Computed values

trigonal InSbSSe2 [#156], uniaxial strain ε = +0.5% along [11-20]
functional: HSE06+D3(BJ)
calculated min. direct gap: 0.892 eV
hole effective mass (harmonic mean over directions): 0.514 m₀
median energy of optical transitions: 3.691 eV

coronene (C24H12), under 2 GPa pressure
functional: HSE06+D3
a-axis lattice constant: 9.661 Å
b lattice parameter: 4.561 Å
c-axis lattice parameter: 15.10 Å
mass density: 1.599 g/cm^3
avg. NN distance rNN: 1.190 Å
minimum distance from C to its nearest neighbors: 1.078 Å
observed: C24H12 (P21/c): a = 10.049, c = 16.094 Å (on the paper's own axes)

tetragonal BaSrMg2Si2 [#99]
functional: HSE06 hybrid DFT
calculated electronic band gap: 0.00 eV

trigonal Ti3VSe3Te5 [#156]
functional: BEEF-vdW
remark: doubtful: it includes the strain energy of another functional's geometry
ΔEf: -0.64 eV per atom

tetragonal TiPt6Sn [#123]
functional: DFT (PBEsol)
DOS near EF (about ±0.2 eV): 0.336 states/eV per atom
shear modulus (VRH average): 85.00 GPa
polycrystalline Young's modulus (Hill): 228.4 GPa
elastic stiffness constant C11: 338.8 GPa
elastic stiffness constant C12: 202.3 GPa
elastic stiffness constant C13: 196.0 GPa

orthorhombic Mg2AsN3 [#36]
functional: r2SCAN meta-GGA
mean atomic volume: 12.0 Å³/atom

A15 Nb3Sn [Pm-3n]
functional: DFT (PBEsol)
mass density: 9.078 g/cm^3
avg. NN distance rNN: 2.707 Å
a-axis lattice constant: 5.258 Å
mean Nb-site bond distance (CN = 14): 3.055 Å
observed: density = 8.92 g/cm³ (Cr3Si type, from X-ray cell, X-ray density), a = 5.28 Å (A15, 1.7 um layers in multifilamentary Cu-Sn composite wire)

monoclinic Hf4Zn2Ga5 [#10]
functional: DFT (PBEsol)
lowest zone-center optical phonon frequency (negative if imaginary): 75.81 cm-1

tetragonal MgAu2SnSe4 [#82]
functional: HSE06 hybrid DFT
calculated min. direct gap: 0.339 eV
hole effective mass (harmonic mean over directions): 0.135 m₀

orthorhombic Ca2CdPBi [#36], uniaxial strain ε = -0.75% along [100]
functional: HSE06 hybrid DFT
mean atomic volume: 27.1 Å³/atom

tetragonal Sn3SeTe2 [#139], uniaxial strain ε = +0.5% along [001]
functional: r2SCAN meta-GGA
mean atomic volume: 30.8 Å³/atom

tetragonal NdCuCoP2 [#119]
functional: PBEsol+SOC
net spin moment: 0.62 μB/atom

rhombohedral CuGePSe [#160], (10-10) biaxial strain, ε = +1.5%
functional: DFT-LDA
calculated electronic band gap: 0.00 eV

tetragonal TaIr [#129]
functional: DFT-LDA
calculated electronic band gap: 0.00 eV

ZrTiNi2Si2 [P-4m2], on the lattice of ZrTiPt2Si2
functional: DFT (PBEsol)
elastic stiffness constant C13: 36.45 GPa
elastic stiffness constant C33: 148.7 GPa
elastic stiffness constant C44: 63.12 GPa
Hill-averaged Poisson ratio: 0.177
longitudinal sound velocity vl (polycrystalline): 5.632 km/s
aggregate shear-wave velocity VS: 3.527 km/s

hexagonal ZrV2 [#191]
functional: AM05
remark: doubtful
⟨vF⟩: 2.500 10⁵ m/s

trigonal ZrV2SnSe8 [#164], non-spin-polarized
functional: DFT-LDA
remark: doubtful: it includes the strain energy of another functional's geometry
energy relative to the ferromagnetically initialized configuration: 98.49 meV per V atom

orthorhombic CdAl2O4 [#74], (001) biaxial strain, ε = +4.5%
functional: r2SCAN meta-GGA
electron band mass: 0.30 m₀

orthorhombic NbCu2CoAl2 [#51], uniaxial strain ε = -1% along [010]
functional: DFT (PBEsol)
mean atomic volume: 12.9 Å³/atom

Ru2PtPdNi4 [Pmm2], +1% biaxial strain in the (010) plane
functional: r2SCAN meta-GGA
longest Ni–X distance (X = first-shell neighbor): 2.703 Å
out-of-plane strain normal to (010): -1.212 %

V3Co2 [C2/c], on the lattice of Mn3Co2
functional: HSE06 hybrid DFT
DOS near EF (about ±0.2 eV): 0.620 states/eV per atom

WTi2Si2C5 [R3m]
functional: SG4
remark: doubtful: it includes the strain energy of another functional's geometry
ΔEf: 0.08 eV per atom

tetragonal GeI4 [#121]
functional: PBEsol+D3(BJ)
mean atomic volume: 37.3 Å³/atom
observed: GeI4 (Pa-3): volume = 42.02 Å³/atom (diffraction)

trigonal AuPbBi [#156]
functional: r2SCAN meta-GGA
a-axis lattice constant: 4.482 Å
c-axis lattice parameter: 5.091 Å
mass density: 11.50 g/cm^3
avg. NN distance rNN: 2.863 Å
minimum distance from Au to its nearest neighbors: 2.830 Å
longest Au–X distance (X = first-shell neighbor): 2.930 Å

monoclinic K4Pb4As2SbP [#8]
functional: PET-OMat-S (machine-learned potential)
ΔEf: -0.30 eV per atom

TiC [Cmmm]
functional: GW (G0W0@PBEsol)
DOS near EF (about ±0.2 eV): 0.255 states/eV per atom
⟨vF⟩: 5.337 10⁵ m/s

monoclinic C2N2O6S2 [#15], under 4.5 GPa pressure
functional: r2SCAN+D3(BJ)
remark: without LO-TO splitting
maximum zone-center phonon frequency (no LO-TO splitting): 1737 cm-1

tetragonal CsFe2P2 [#139], lattice fixed to that of CsFe2As2
functional: DFT (PBEsol)
DOS near EF (about ±0.2 eV): 1.001 states/eV per atom
degree of spin polarisation around EF: -20.28 %
shear modulus (VRH average): 22.76 GPa
polycrystalline Young's modulus (Hill): 54.61 GPa
elastic stiffness constant C11: 59.47 GPa
elastic stiffness constant C12: 5.55 GPa

Li5AgS4 [C2/m]
functional: DFT (PBEsol)
strong optical absorption onset E_onset at 10 μm⁻¹: 1.041 eV
reflectance at 589 nm: 25.60 %
589 nm refractive index: 1.736
extinction coefficient κ (λ = 589 nm): 1.359
193 nm refractive index: 2.342
extinction coefficient κ (λ = 193 nm): 1.061

monoclinic NaGaCl3Br [#8], uniaxial strain ε = -2.4% along [010]
functional: DFT (PBEsol)
electron band mass: 0.61 m₀

tetragonal Ta2Cr [#139], uniaxial strain ε = +0.5% along [110]
functional: HSEsol+SOC
calculated electronic band gap: 0.00 eV

tetragonal Sc2CoIn [#123]
functional: DFT (PBEsol)
DOS near EF (about ±0.2 eV): 0.513 states/eV per atom
⟨vF⟩: 4.229 10⁵ m/s
degree of spin polarisation around EF: 4.52 %
maximum site-projected spin moment: 0.783 μB
MCA energy (positive for easy-axis anisotropy): -0.002 meV per atom
K_MCA (> 0 for an easy axis): -0.017 MJ/m³